DFT results

Within r²SCAN, tetragonal Ta2Ga (space group I4/mmm) is found to have a mean atomic volume of 17 Å^3/atom. Within HSE06, KLi2As (space group R-3m) is found to have a mean atomic volume of 24 Å^3/atom. orthorhombic V6Ni3Pt (space group Amm2) was studied in PET-OMat-S (machine-learned potential), where its mean atomic volume equals 13 Å^3/atom. Within r²SCAN, rhombohedral RbAmO2F2 (space group R-3m) is found to have a mean atomic volume of 17 Å^3/atom. Within PET-OMAD-S (machine-learned potential), chalcopyrite ZnSiAs2 (space group I-42d) is found to have a mean atomic volume of 21 Å^3/atom. Zr3FeCo2Ga3 (space group P-62m) was studied in PBEsol, where its mean atomic volume equals 15 Å^3/atom. tetragonal K2NiCl4 (space group I4/mmm) was studied in PBEsol (remark: doubtful), where its mean atomic volume equals 24 Å^3/atom. trigonal Ag3O (space group P-31m) was studied in PBEsol, where its mean atomic volume equals 15 Å^3/atom. As measured, it has a volume of 15.16 Å³/atom (diffraction). Within PET-OMat-S (machine-learned potential), tetragonal Hf5NbFe4 (space group P4/mmm) is found to have a mean atomic volume of 16 Å^3/atom. Within PBEsol, hexagonal HfZrSbAs (space group P-6m2) is found to have a mean atomic volume of 21 Å^3/atom. Within PBEsol, orthorhombic HfCu2Ni (space group Pmn21) is found to have a mean atomic volume of 13 Å^3/atom. Nb6Co5Rh (space group C2/m) was studied in MACE-MPA-0 (machine-learned potential), where its mean atomic volume equals 15 Å^3/atom.